[PBEsol] CuPt-ordered InGaAs2 (R3m) (remark: without LO-TO splitting): highest zone-center phonon = 246 cm-1
[PBEsol] Li4TiO4 (Cmcm, orthorhombic): longest distance from O to its first shell of neighbours = 2.141 Å
[rVV10] InAuB2C2 (P-3m1, trigonal): formation energy = 0.41 eV/atom
[LDA] Al3PAs2 (P3m1, trigonal): lowest optical phonon at the zone centre (negative if imaginary) = 47.52 cm⁻¹
[r2SCAN] InGaBi2 (R-3m, rhombohedral): density = 8.817 g/cm³, mean distance to the nearest neighbour = 3.007 Å, lattice constant a = 4.276 Å, lattice constant c = 21.50 Å, mean distance from the Bi site to its 6 nearest neighbours = 3.053 Å
[rVV10] TaReMoP3 (Amm2, orthorhombic): density of states within about 0.2 eV of the Fermi level = 0.448 states/eV per atom
[SevenNet-l3i5 (machine-learned potential)] LiNbO3 (C2/m, monoclinic): volume = 13.0 Å³/atom [experimental value: LiNbO3 (R3c): volume = 10.55 Å³/atom (diffraction)]
[PBEsol] NiRh2O4 (Fd-3m, cubic) (remark: not the ground state): density of states within about 0.4 eV of the Fermi level = 0.706 states/eV per atom, largest spin moment on one atom = 1.173 μB
[PBE+D4] GaAl5As6 (Pmm2, orthorhombic), ε_biax = +3% in the (001) plane, all other strains zero: electron effective mass = 0.07 m_e
[PBEsol] HfSiC2 (P3m1), +1% uniaxial strain along [0001]: hole mass (harmonic mean over directions) = 0.701 m_e, energy relative to the unstrained cell = 0.605 meV/atom, uniaxial stress, positive in tension = 1.595 GPa
[PBEsol] Ga5P2As2Sb (Cm, monoclinic), (001) biaxial strain, ε = -4.5%: lattice constant a = 12.67 Å, lattice constant b = 3.822 Å, lattice constant c = 9.857 Å, density = 5.309 g/cm³, mean distance to the nearest neighbour = 2.358 Å, shortest distance from As to its first shell of neighbours = 2.398 Å
[PBEsol] petedunnite (CaZnSi2O6) (C2/c): lowest optical phonon at the zone centre (negative if imaginary) = 103.6 cm⁻¹, mean electronic relative permittivity = 3.307, long-wavelength refractive index (mean over directions) = 1.819 [experimental value: refractive index = 1.72 (powder, at 589 nm, middle principal value, optical microscopy)]
[PBE] Hf2CSi (R-3m), +1% biaxial strain in the (0001) plane (remark: doubtful: the k-mesh, or the interpolation on it, may be too coarse): density of states within about 0.2 eV of the Fermi level = 0.374 states/eV per atom, mean Fermi velocity = 5.704 10⁵ m/s
[LDA] FeNiB (Ima2, orthorhombic), at 16 GPa: density of states within about 0.2 eV of the Fermi level = 0.818 states/eV per atom, spin polarisation near the Fermi level = -32.52 %, largest spin moment on one atom = 1.385 μB
[PBE] Sc3In2N5 (Immm, orthorhombic), at 5 GPa: calculated band gap = 0.97 eV
[GFN1-xTB (tight binding)] SiC (P-6m2, hexagonal): density of states within about 0.2 eV of the Fermi level = 0.404 states/eV per atom, mean Fermi velocity = 5.701 10⁵ m/s, energy relative to the P3m1 structure = 1356 meV/atom
[PBEsol] cubic ZnSe: electron effective mass = 0.09 m_e [experimental value: electron mass = 0.16 m_e (cubic)]
[r2SCAN] As3N5 (Imm2, orthorhombic): density = 5.385 g/cm³, mean distance to the nearest neighbour = 1.812 Å, lattice constant a = 2.840 Å, lattice constant b = 13.72 Å, lattice constant c = 4.665 Å, mean distance from the As site to its first shell of neighbours = 1.848 Å
[PBEsol+SOC] alpha-Mg3Bi2: calculated band gap = 0.00 eV [experimental value: Mg3Bi2 (amorphous): optical gap = 0.42 eV (film, annealed at 200 K, 40.4 at.% Bi, optical absorption)]
[GFN1-xTB (tight binding)] Co2Ni3Si10 (I4/mmm, tetragonal), at 6 GPa: volume = 13.7 Å³/atom
[PBEsol] GeSb2Te4 (I-4m2, tetragonal): volume = 30.7 Å³/atom
[r2SCAN] LuAgSb4O12 (P-1, triclinic) (remark: doubtful: it includes the strain energy of another functional's geometry): formation energy = -1.65 eV/atom
[GLLB-SC] Sn3TiS4Se4 (P3m1, trigonal): electron effective mass = 0.80 m_e
[rev-vdW-DF2] TiPt2S3Se3 (P3m1, trigonal): volume = 20.0 Å³/atom